Simulation summary

| Crystal | Space group | System | Method | Volume per atom [A^3/atom] | measured |
|---|---|---|---|---|---|
| In2ZrCl6 | P-31m | P = 1.5 GPa | r²SCAN+rVV10 | 28.8 | - |
| NaAgBaCrV2O8 | P3m1 | - | r²SCAN | 13.5 | - |
| hcp copper | P63/mmc | - | PBEsol | 11.4 | Cu (Fm-3m): volume = 11.81 Å³/atom (diffraction) |
| MnGaSi | Pnma | - | HSEsol | 11.7 | - |
| YPdAl5 | P4/mmm | [100] axis strained uniaxially by -1% | HISS+SOC | 18.0 | - |
| Y3RuTl3Ge2 | P-62m | - | r²SCAN+SOC | 22.7 | - |
| Cr7Ge | I4/mmm | - | PET-OMat-S (machine-learned potential) | 12.0 | - |
| RhTeBr | C2/m | - | r²SCAN+D3(BJ) | 25.0 | - |
| Ca3Cu7MgZn | R3m | - | r²SCAN | 16.8 | - |
| ordered InAs0.2Sb0.8 | R3m | (0001) plane strained biaxially by +1.5% | PET-MAD-S 1.6 (machine-learned potential) | 34.3 | - |
| In2AlPAs2 | Pm | - | PET-OMAD-S (machine-learned potential) | 25.4 | - |
| Sc6P2SbAs3 | Cm | - | PET-OMat-S (machine-learned potential) | 20.8 | - |
| T′-type La-326 | - | P = 8 GPa | PBEsol | 12.7 | La3Ni2O6 (I4/mmm) at ambient pressure: volume = 13.83 Å³/atom (298 K, diffraction) |
| Ga2Ti2O7 | C2/m | - | PBEsol | 12.0 | - |
| ZrMoS4 | C2/m | - | r²SCAN+D3(BJ) | 19.8 | - |
| Ba3CaSn2O9 | P-3m1 | (10-10) plane strained biaxially by -2% | r²SCAN | 15.0 | - |